First-principles data

At the r2SCAN + spin-orbit coupling level, Al₂TlLiBr₈ in P3̄ shows a r2SCAN gap with the coupling of 4.21 eV.
At the r2SCAN + spin-orbit coupling level, YCs₃F₆ in P2₁/c shows a r2SCAN gap with the coupling of 7.08 eV.
According to r2SCAN + spin-orbit coupling, GaSrTlF₆ in P312 has a r2SCAN gap with the coupling of 5.17 eV.
According to r2SCAN + spin-orbit coupling, Ga₂Y₄O₉ in P2₁/c has a r2SCAN gap with the coupling of 4.27 eV.
According to r2SCAN + spin-orbit coupling, SnFrAs in P6₃mc has a r2SCAN gap with the coupling of 0.33 eV.
At the r2SCAN + spin-orbit coupling level, sodium scandium diphosphate (NaScP₂O₇) in P2₁/c shows a r2SCAN gap with the coupling of 5.63 eV.
According to r2SCAN + spin-orbit coupling, hcp yttrium trihydride in P6₃cm has a r2SCAN gap with the coupling of 0.14 eV. When YH3 (P63cm) is measured, the optical gap is 2.66 eV (at room temperature, by optical transmission, on an epitaxial film).
At the r2SCAN + spin-orbit coupling level, NbOCl3 in P42/mnm shows a r2SCAN gap with the coupling of 2.74 eV.
According to r2SCAN + spin-orbit coupling, BiLaBa₂O₆ in I4/m has a r2SCAN gap with the coupling of 2.63 eV. When BiLaBa2O6 (monoclinic double perovskite, C2/m) is measured, the optical gap is 1.77 eV (powder, diffuse reflectance).
At the r2SCAN + spin-orbit coupling level, tin selenohypodiphosphate (Sn₂P₂Se₆) in P2₁/c shows a r2SCAN gap with the coupling of 1.35 eV. In the lab, it shows a band gap of 1.73 eV (single crystal).
According to r2SCAN + spin-orbit coupling, Hg₂CaRb₃F₉ in P3̄m1 has a r2SCAN gap with the coupling of 2.57 eV.
At the r2SCAN + spin-orbit coupling level, K₂Ge₂Se₅ in P2₁/m shows a r2SCAN gap with the coupling of 2.32 eV.
According to r2SCAN + spin-orbit coupling, Sr6Si2NCl in Fm-3m has a r2SCAN gap with the coupling of 0.29 eV.
According to r2SCAN + spin-orbit coupling, CsCu2Sc3Se6 in C2/m has a r2SCAN gap with the coupling of 0.81 eV.
At the r2SCAN + spin-orbit coupling level, LaPb₂NaCl₈ in P2/m shows a r2SCAN gap with the coupling of 3.37 eV.
According to r2SCAN + spin-orbit coupling, C₁₃H₁₂N₂O₄S₂ in P1̄ has a r2SCAN gap with the coupling of 2.00 eV.
At the r2SCAN + spin-orbit coupling level, CeRb₂Br₄F₂ in C2/m shows a r2SCAN gap with the coupling of 1.14 eV.
According to r2SCAN + spin-orbit coupling, Ca4NiO6 in R-3c has a r2SCAN gap with the coupling of 1.78 eV.
According to r2SCAN + spin-orbit coupling, CaTlBrCl₂ in Cmcm has a r2SCAN gap with the coupling of 3.89 eV.
At the r2SCAN + spin-orbit coupling level, Zr₃Li₁₄K₂O₁₄ in Immm shows a r2SCAN gap with the coupling of 5.20 eV.
At the r2SCAN + spin-orbit coupling level, Li₂KSbI₆ in R3̄ shows a r2SCAN gap with the coupling of 2.61 eV.
At the r2SCAN + spin-orbit coupling level, AlCdAgTe₃ in Cm shows a r2SCAN gap with the coupling of 0.87 eV.
At the r2SCAN + spin-orbit coupling level, MgLaGeF in P4/nmm shows a r2SCAN gap with the coupling of 0.23 eV.
At the r2SCAN + spin-orbit coupling level, Rb3Y2InS6 in C2/m shows a r2SCAN gap with the coupling of 2.40 eV.
At the r2SCAN + spin-orbit coupling level, CdBaCl₄ in P4/nbm shows a r2SCAN gap with the coupling of 4.62 eV.
At the r2SCAN + spin-orbit coupling level, TlNa₂AsCl₆ in R3 shows a r2SCAN gap with the coupling of 2.97 eV.
According to r2SCAN + spin-orbit coupling, ordered Hf₀.₅Ti₀.₅O₂ in I4₁md has a r2SCAN gap with the coupling of 2.77 eV. Experiment gives Hf0.5Ti0.5O2 (orthorhombic, Pbcn) an optical gap of 3.42 eV (film, as deposited, indirect allowed transition, XPS Hf:Ti 0.48:0.52, optical absorption).
At the r2SCAN + spin-orbit coupling level, AlGaCdTeS₃ in P1 shows a r2SCAN gap with the coupling of 2.54 eV.
At the r2SCAN + spin-orbit coupling level, C₁₂H₁₄Br₂CdN₂ in P2₁/c shows a r2SCAN gap with the coupling of 3.36 eV.
According to r2SCAN + spin-orbit coupling, LiSnPO₅H in P1̄ has a r2SCAN gap with the coupling of 3.10 eV.
At the r2SCAN + spin-orbit coupling level, K2SrSnTe4 in I-42m shows a r2SCAN gap with the coupling of 1.17 eV.
According to r2SCAN + spin-orbit coupling, boron sulfide (B₂S₃) in Cc has a r2SCAN gap with the coupling of 2.39 eV. Measurements on B2S3 (phase not stated) find a band gap of 3.7 eV.